* Sn4AgIr3Ba2 (P-4m2, #115): BEEF-vdW density of electronic states g(E) within roughly 0.4 eV on either side of the Fermi level 0.690 states/eV per atom
* (11-20) InScS2 surface (P63/mmc, #194), thickness t = 3.7 Å: HSEsol valence band maximum below the vacuum level 6.1 eV
* MoTa2 (P4/nmm, #129): r²SCAN-L (remark: doubtful: it includes the strain energy of another functional's geometry) ΔHf -0.1 eV/atom
* cuprous nitrate (R-3c, #167), silver-on-copper substitution, 1 out of 8: MS1 strong-absorption onset (α = 10 μm⁻¹) 0.941 eV, optical reflectivity at a wavelength of 589 nm 44.60 %, optical constant n at 589 nm 1.452, k at 589 nm 2.115, optical constant n at 193 nm 1.459, k at 193 nm 0.760
* IrTiGe (P-62c, #190), neutral antisite germanium on the iridium sublattice (10-fold site), pure-element reservoirs, 36-atom supercell: SCAN (remark: doubtful: it includes the strain energy of another functional's geometry) formation energy 2.3 eV
* Cd4Mg2S4TeSe (Cm, #8): DFT-r2SCAN me* 0.17 m_0
* Föppl-structure dilithium peroxide, copper-on-lithium substitution (site 2 of 2), 1 out of 16: DFT-HSE06 (remark: doubtful: a hybrid seldom loses a moment, so this one has probably kept a false state from its start) calculated widest DOS gap near the Fermi level EF 2.199 eV, calculated gap between the highest occupied and lowest unoccupied levels 0.000 eV, cell spin magnetic moment 0.002 Bohr magnetons, largest local magnetic moment (spin contribution) 0.118 Bohr magnetons [experiment: undoped LiO (P63/mmc): optical gap = 3.0 eV (powder, 295 K, UV/Vis diffuse reflectance)]
* Hg2CdSnS4 (I-4, #82): DFT (LDA) me* 0.34 m_0